Computed values

compound & space group & case & functional & V/N [Å^3/atom] & experimental value \\
\hline
Mo2Ga2C & P63/mmc & - & BEEF-vdW & 14.8 & - \\
Ba2FePbO6 & P4/mmm & - & r2SCAN meta-GGA & 14.1 & - \\
RuFe2ZnC & P4/mmm & - & TM & 11.3 & - \\
rhombohedral BiAlO3 & R3c & +2.4% uniaxial strain along [11-20] & PET-MAD-S 1.6 (machine-learned potential) & 11.2 & - \\
V2PdLi & P4/mmm & - & DFT (PBEsol) & 12.9 & - \\
MgGeO3 & P4mm & - & MACE-MPA-0+D3(BJ) (machine-learned potential) & 11.2 & MgGeO3 (C2/c): volume = 10.88 Å³/atom (293 K, diffraction) \\
HfNb2N & P4/nmm & - & HSE06 hybrid DFT & 15.0 & - \\
potassium thallium gold iodide (KTlAu2I4) & I222 & -1.2% biaxial strain in the (010) plane & r2SCAN meta-GGA & 38.9 & - \\